Calculated properties

When GaAl$_{5}$SbAs$_{5}$ (space group P3m1) is calculated with HSE, the volume per atom is 24.0 Å^3/atom.
We ran BLYP on NaLu2NbO6 (space group R3) and found that its volume per atom is 14.0 Å^3/atom.
When In$_{6}$P$_{3}$AsSb$_{2}$ (space group P3m1) (-1.5% uniaxial strain along [1-100]) is calculated with SG4, the volume per atom is 28.5 Å^3/atom.
We ran r2SCAN+SOC on Sr$_{2}$ZrTiN$_{4}$ (space group P4mm) and found that its volume per atom is 15.7 Å^3/atom.
We ran r²SCAN on BaSrAl$_{2}$Ga$_{2}$O$_{8}$ (space group P$\bar{3}$) and found that its volume per atom is 14.1 Å^3/atom.
When CaPb$_{2}$SnTe$_{4}$ (space group P2/m) (+2.4% uniaxial strain along [001]) is calculated with r²SCAN, the volume per atom is 34.1 Å^3/atom.
When SrCd5O6 (space group C2/m) is calculated with r²SCAN, the volume per atom is 13.6 Å^3/atom.
When TiTe2 (space group P63mc) (+1.5% biaxial strain in the (0001) plane) is calculated with HSE06+D3(BJ), the volume per atom is 25.5 Å^3/atom. Measurements on unstrained TiTe2 (P-3m1) find a volume of 26.76 Å³/atom (diffraction).